In experiments on CrTe2 (P-3m1), the saturation moment per atom is 0.7 μB (magnetisation). hexagonal chromium ditelluride [P6<sub>3</sub>mc] was studied in r2SCAN+rVV10, where its μ<sub>0M</sub> equals 0.38 T and its spin polarization at the Fermi level equals 30 %.
cubic InIrRhHf [F-43m] was studied in DFT-r2SCAN, where its μ<sub>0M</sub> equals 0.073 T and its spin polarization at the Fermi level equals -27 %.
monoclinic CoCaNaF<sub>6</sub> [C2] was studied in r2SCAN+U, where its μ<sub>0M</sub> equals 0.13 T.
orthorhombic Ir<sub>2</sub>Ni<sub>5</sub>Fe [Pbam] was studied in DFT-r2SCAN, where its μ<sub>0M</sub> equals 1.02 T and its spin polarization at the Fermi level equals -38 %.
Ba3Zn4Ge2 [C2/m] was studied in DFT-r2SCAN, where its μ<sub>0M</sub> equals 0.035 T and its spin polarization at the Fermi level equals 9 %.
As measured, Fe4MnSi3 (alloy, P63/mcm) has a saturation moment per atom of 0.9523 μB (20 K, vibrating-sample magnetometry). orthorhombic Fe<sub>4</sub>MnSi<sub>3</sub> [Amm2] was studied in DFT-r2SCAN, where its μ<sub>0M</sub> equals 1.32 T and its spin polarization at the Fermi level equals -54 %.
tetragonal Cu<sub>3</sub>Rb<sub>4</sub>Br<sub>10</sub> [I4/mmm] was studied in r2SCAN+U+rVV10, where its μ<sub>0M</sub> equals 0.010 T and its spin polarization at the Fermi level equals -14 %.
Ba4Ir3O10 [P21/c] was studied in DFT-r2SCAN, where its μ<sub>0M</sub> equals 0.046 T and its spin polarization at the Fermi level equals -94 %.
monoclinic Pt<sub>3</sub>Pd<sub>4</sub>Fe<sub>2</sub> [C2/m] was studied in DFT-r2SCAN, where its μ<sub>0M</sub> equals 0.81 T and its spin polarization at the Fermi level equals -65 %.
Within DFT-r2SCAN, cubic PdNi<sub>4</sub>Mo [F-43m] is found to have a μ<sub>0M</sub> of 0.18 T and a spin polarization at the Fermi level of 7 %.
Within DFT-r2SCAN, orthorhombic Ga<sub>2</sub>CoFe<sub>5</sub> [Pbam] is found to have a μ<sub>0M</sub> of 1.72 T and a spin polarization at the Fermi level of 1 %.
Within r2SCAN+U, monoclinic Ce<sub>3</sub>Rb<sub>2</sub>O<sub>6</sub> [C2/m] is found to have a μ<sub>0M</sub> of 0.10 T and a spin polarization at the Fermi level of 100 %.
monoclinic CuRh<sub>2</sub>CoLa<sub>8</sub> [P2/m] was studied in DFT-r2SCAN, where its μ<sub>0M</sub> equals 0.016 T and its spin polarization at the Fermi level equals 9 %.
Ba2YHfO6 [Fm-3m] was studied in DFT-r2SCAN, where its μ<sub>0M</sub> equals 0.073 T and its spin polarization at the Fermi level equals -99 %.
rhombohedral NiCo<sub>3</sub>Sb<sub>12</sub> [R-3] was studied in DFT-r2SCAN, where its μ<sub>0M</sub> equals 0.023 T and its spin polarization at the Fermi level equals 24 %.
monoclinic NpAg<sub>3</sub>Cl<sub>7</sub> [Cm] was studied in r2SCAN+rVV10, where its μ<sub>0M</sub> equals 0.12 T.
Within DFT-r2SCAN, hexagonal barium vanadium sulfide is found to have a μ<sub>0M</sub> of 0.10 T and a spin polarization at the Fermi level of 97 %.
Within DFT-r2SCAN, MgNiIrGa [F-43m] is found to have a μ<sub>0M</sub> of 0.068 T and a spin polarization at the Fermi level of 30 %.
Mn12O7F17 [P1] was studied in r2SCAN+U, where its μ<sub>0M</sub> equals 1.47 T and its spin polarization at the Fermi level equals 100 %.
CuBeCr4Se8 [F-43m] was studied in DFT-r2SCAN, where its μ<sub>0M</sub> equals 0.47 T and its spin polarization at the Fermi level equals 74 %.
Within DFT-r2SCAN, Mn4CoIrSi2 [P-4m2] is found to have a μ<sub>0M</sub> of 0.60 T and a spin polarization at the Fermi level of 39 %.
Within DFT-r2SCAN, tetragonal ZnMgLiF<sub>6</sub> [P4<sub>2</sub>nm] is found to have a μ<sub>0M</sub> of 0.12 T and a spin polarization at the Fermi level of -100 %.
CoNiRh [I4mm] was studied in DFT-r2SCAN, where its μ<sub>0M</sub> equals 1.19 T and its spin polarization at the Fermi level equals -51 %.
rhombohedral RuCo<sub>3</sub>Zr<sub>2</sub> [R-3m] was studied in DFT-r2SCAN, where its μ<sub>0M</sub> equals 0.51 T and its spin polarization at the Fermi level equals -14 %.
Within DFT-r2SCAN, Ti2V11 [R-3m] is found to have a μ<sub>0M</sub> of 0.11 T and a spin polarization at the Fermi level of -20 %.
tetragonal Au<sub>2</sub>RhNi [P4mm] was studied in DFT-r2SCAN, where its μ<sub>0M</sub> equals 0.36 T and its spin polarization at the Fermi level equals -42 %.
Within DFT-r2SCAN, NiCu [I41/amd] is found to have a μ<sub>0M</sub> of 0.26 T and a spin polarization at the Fermi level of -69 %.
monoclinic V<sub>3</sub>SI<sub>7</sub> [Cm] was studied in r2SCAN+U+rVV10, where its μ<sub>0M</sub> equals 0.20 T.
RbPuS4 [P4/nbm] was studied in DFT-r2SCAN, where its μ<sub>0M</sub> equals 0.39 T.
Within r2SCAN+U, monoclinic URb<sub>2</sub>IBr<sub>5</sub> [Cm] is found to have a μ<sub>0M</sub> of 0.065 T.
Within r2SCAN+U, Eu2MnSbO7 [Imma] is found to have a μ<sub>0M</sub> of 1.35 T and a spin polarization at the Fermi level of 100 %.
FePd9Ag2 [P4/mmm] was studied in DFT-r2SCAN, where its μ<sub>0M</sub> equals 0.36 T and its spin polarization at the Fermi level equals -41 %.